First-principles data

crystal & space group & system & functional & result & experiment \\
\hline
ferroelectric lithium metatantalate & - & - & r2SCAN meta-GGA & computed band gap 4.4 eV & band gap 4.7 eV \\
O5 Te1 Zn2 & #15 & - & evGW0 from r2SCAN & minimum direct band gap (evGW0) 4.16 eV & - \\
La3Zn2Ge2 & Immm & - & r2SCAN meta-GGA & maximum local magnetic moment 0.23 μB; μ_0M_s 0.00 T; modulus of the electron spin polarization P(EF) 0.00 %; ferromagnetic stabilization energy relative to the lowest competing magnetic order -10 meV per magnetic atom & - \\
Ge1 Mn2 & #194 & - & r2SCAN meta-GGA & computed band gap 0.0 eV & - \\
rock-salt calcium sulphide & - & - & HSE06 hybrid DFT & computed band gap 3.4 eV & band gap 4.41 eV \\
AgRh(SO4)2 & C2/m & - & HSE06 hybrid DFT & computed minimum direct energy gap 3.14 eV & - \\
Cu13Ga2 & C2/m & - & r2SCAN meta-GGA & E_f -0.1 eV atom⁻¹ & - \\
Cu17 In2 & #166 & - & r2SCAN meta-GGA & bulk modulus B0 133 GPa & - \\
Fe6 Ge5 Li1 & #166 & - & r2SCAN meta-GGA & E_f -0.1 eV atom⁻¹ & - \\
Sr6ScAl(BO3)6 & R-3 & - & r2SCAN meta-GGA & computed minimum direct energy gap 5.39 eV & - \\
Ni2HfGa & Fm-3m & - & r2SCAN meta-GGA & volumetric mass density 11.15 g/cm³; energy relative to competing phases 55 meV/atom; E_coh 5.20 eV atom⁻¹; DOS at the Fermi level 0.68 per eV per atom & - \\
As2 Ga2 K3 & #71 & - & r2SCAN meta-GGA & bulk modulus B0 26 GPa & - \\
Ni1 O4 Ta1 & #65 & - & r2SCAN meta-GGA & maximum local magnetic moment 0.88 μB; μ_0M_s 0.00 T; ferromagnetic stabilization energy relative to the lowest competing magnetic order -23 meV per magnetic atom & - \\
Mo1 Ta3 W1 & #12 & - & r2SCAN meta-GGA & cell volume per atom 17 Å³/atom & - \\
Cr1 Ta1 & #221 & - & r2SCAN meta-GGA & cell volume per atom 15 Å³/atom & - \\
Ba2GeSe & Cmcm & - & r2SCAN+rVV10 & E_f -1.5 eV atom⁻¹ & - \\
B4 Ti1 Y1 & #55 & - & r2SCAN meta-GGA & rigidity modulus 176 GPa; elastic modulus (E) 406 GPa & - \\
wolframite-type MgWO4 & P2/c & - & the RPA on the volume (on r2SCAN's orbitals) & equilibrium volume V0 within the random phase approximation (RPA) 10.89 Å³/atom & volume 11.00 Å³/atom (diffraction) \\
In2 P4 Sn1 Zn1 & #121 & - & r2SCAN+rVV10 & cell volume per atom 24 Å³/atom & - \\
B1 Be2 F1 O3 & #155 & - & r2SCAN meta-GGA & E_f -3.0 eV atom⁻¹ & - \\
c-trizirconium tetranitride & #220 & - & HSE06 hybrid DFT & computed minimum direct energy gap 1.56 eV & band gap 1.6 eV (cubic Th3P4 type, direct; spectroscopy combined with theory, soft X-ray spectroscopy) \\
Ru5 Si4 W1 & #123 & - & r2SCAN meta-GGA & volumetric mass density 10.41 g/cm³; energy relative to competing phases 2 meV/atom; E_coh 6.36 eV atom⁻¹; DOS at the Fermi level 0.25 per eV per atom & - \\
B2 C2 Ca1 & #140 & - & r2SCAN meta-GGA & volumetric mass density 2.70 g/cm³; energy relative to competing phases -71 meV/atom; E_coh 6.37 eV atom⁻¹ & - \\
Ba1 O2 Sr1(100) slab & #227 & - & r2SCAN meta-GGA & surface energy 0.5 J/m² & - \\
Nb₂C (niobium subcarbide) & #62 & (011) facet & r2SCAN meta-GGA & surface energy 2.7 J/m² & - \\
Bi2 Co1 Mn1 O6 & #15 & - & r2SCAN+U & rigidity modulus 64 GPa; elastic modulus (E) 165 GPa & - \\
Ca1 Co2 Si2 & #139 & - & r2SCAN, Reuss's bound at 300 K & r2SCAN Reuss-averaged bulk modulus at 300 K 109.7 GPa & - \\
C14 NbCo₂ & - & - & r2SCAN meta-GGA & bulk modulus B0 188 GPa & - \\
N4 Nb1 Ti4 & #87 & - & r2SCAN meta-GGA & bulk modulus B0 264 GPa & - \\
Na₂O₂ (disodium peroxide) & #189 & (101̄1) facet & r2SCAN meta-GGA & surface energy 0.7 J/m² & - \\
ThIrBi & F-43m & - & r2SCAN meta-GGA & bulk modulus B0 119 GPa & - \\
Cu1 Nb1 O3 & #12 & - & r2SCAN meta-GGA & total magnetic moment per atom 0.0 μB/atom & - \\